DFT results

compound & symmetry & case & theory & result & lab value \\
\hline
VCr2InB4 & Pmmm & - & r2SCAN & a-axis length 2.940 Å; lattice parameter b 2.960 Å; c-axis length 8.816 Å; density ρ 6.775 g/cc; avg. NN distance r$_{NN}$ 2.006 Å & - \\
Ba$_5$Bi$_2$OSe & P4/mmm & - & r2SCAN & a-axis length 5.213 Å; c-axis length 12.63 Å; density ρ 5.805 g/cc; avg. NN distance r$_{NN}$ 3.144 Å & - \\
Co3NiAl2 & Cm & -1.6% biaxial strain in the (100) plane & r2SCAN & a-axis length 10.79 Å; lattice parameter b 2.626 Å; c-axis length 5.042 Å; density ρ 6.869 g/cc; avg. NN distance r$_{NN}$ 2.475 Å; minimum distance from Ni to its nearest neighbors 2.465 Å & - \\
Ba3V2O8 & R-3m & +1% biaxial strain in the (0001) plane & HSE06 & a-axis length 5.867 Å; c-axis length 21.10 Å; density ρ 5.083 g/cc; avg. NN distance r$_{NN}$ 1.919 Å; minimum distance from V to its nearest neighbors 1.684 Å; distance from vanadium to the furthest atom in its first coordination sphere 1.712 Å & unstrained Ba3V2O8 (R-3m): density 5.14 g/cm³; unstrained Ba3V2O8 (Sr3(PO4)2 type, R-3m): a = 5.762, c = 21.29 Å (single crystal, X-ray diffraction) \\
MgSc$_2$N & P6$_3$/mmc & -1.5% (0001) biaxial strain & r2SCAN & a-axis length 3.189 Å; c-axis length 15.84 Å; density ρ 3.052 g/cc; avg. NN distance r$_{NN}$ 2.457 Å; minimum distance from Mg to its nearest neighbors 3.189 Å; distance from magnesium to the furthest atom in its first coordination sphere 3.295 Å & - \\
Pd$_2$Al$_3$ & P6$_3$/mmc & external pressure of 6 GPa & r2SCAN & a-axis length 3.817 Å; c-axis length 12.84 Å; density ρ 6.023 g/cc; avg. NN distance r$_{NN}$ 2.473 Å; average Pd-site bond length (8 nearest neighbors) 2.562 Å & Pd2Al3 (P-3m1) at ambient pressure: density 6.132 g/cm³ (X-ray) \\
MoH$_3$F$_3$ & R3m & external pressure of 4 GPa & HSE06+D3 & a-axis length 6.378 Å; c-axis length 4.747 Å; density ρ 4.646 g/cc; avg. NN distance r$_{NN}$ 1.763 Å; minimum distance from F to its nearest neighbors 2.067 Å; distance from fluorine to the furthest atom in its first coordination sphere 2.209 Å & - \\
AuPt$_5$ & C2/m & external pressure of 16 GPa & PBEsol & a-axis length 9.104 Å; lattice parameter b 2.729 Å; c-axis length 7.768 Å; density ρ 22.29 g/cc; avg. NN distance r$_{NN}$ 2.722 Å & - \\
BaCu$_2$Se$_2$ & Pnma & - & r2SCAN & a-axis length 9.588 Å; lattice parameter b 4.196 Å; c-axis length 10.79 Å; density ρ 6.465 g/cc; avg. NN distance r$_{NN}$ 2.612 Å; minimum distance from Cu to its nearest neighbors 2.449 Å & a = 9.595, b = 4.208, c = 10.773 Å (diffraction, on the paper's own axes) \\
Fe4TiSi3 & P4/mmm & -2% biaxial strain in the (001) plane & r2SCAN & a-axis length 3.848 Å; c-axis length 5.625 Å; density ρ 7.088 g/cc; avg. NN distance r$_{NN}$ 2.367 Å; minimum distance from Ti to its nearest neighbors 2.417 Å; distance from titanium to the furthest atom in its first coordination sphere 2.417 Å & - \\
Dy2BiO2 & I4/mmm & at 5 GPa & PBEsol & a-axis length 3.779 Å; c-axis length 12.88 Å; density ρ 10.21 g/cc; avg. NN distance r$_{NN}$ 2.433 Å; minimum distance from Dy to its nearest neighbors 2.190 Å; distance from dysprosium to the furthest atom in its first coordination sphere 2.190 Å & Dy2BiO2 (I4/mmm) at ambient pressure: a = 3.876 Å (powder) \\
MgZn$_2$InGaO$_6$ & Pm & - & r2SCAN & a-axis length 5.739 Å; lattice parameter b 3.306 Å; c-axis length 13.91 Å; density ρ 5.531 g/cc; avg. NN distance r$_{NN}$ 1.966 Å; lattice angle β of the conventional cell 97.66 degrees & - \\
NbV$_2$CrN$_4$ & Cmmm & - & r2SCAN & a-axis length 5.941 Å; lattice parameter b 8.571 Å; c-axis length 3.003 Å; density ρ 6.576 g/cc; avg. NN distance r$_{NN}$ 2.097 Å & - \\
MoZn6 & Fm-3m & - & PBEsol & a-axis length 7.586 Å; density ρ 7.429 g/cc; avg. NN distance r$_{NN}$ 2.682 Å & - \\
Li$_2$MnSiSe$_4$ & I-42m & +1.5% (001) biaxial strain & HSE06 & a-axis length 5.746 Å; c-axis length 11.41 Å; density ρ 3.638 g/cc; avg. NN distance r$_{NN}$ 2.386 Å; minimum distance from Mn to its nearest neighbors 2.612 Å; distance from manganese to the furthest atom in its first coordination sphere 2.612 Å & - \\
La$_4$SnSe$_3$ & I4/mmm & -0.75% [110] uniaxial strain & r2SCAN & a-axis length 6.233 Å; c-axis length 12.49 Å; density ρ 6.239 g/cc; avg. NN distance r$_{NN}$ 3.102 Å; minimum distance from La to its nearest neighbors 3.077 Å; distance from lanthanum to the furthest atom in its first coordination sphere 3.167 Å & - \\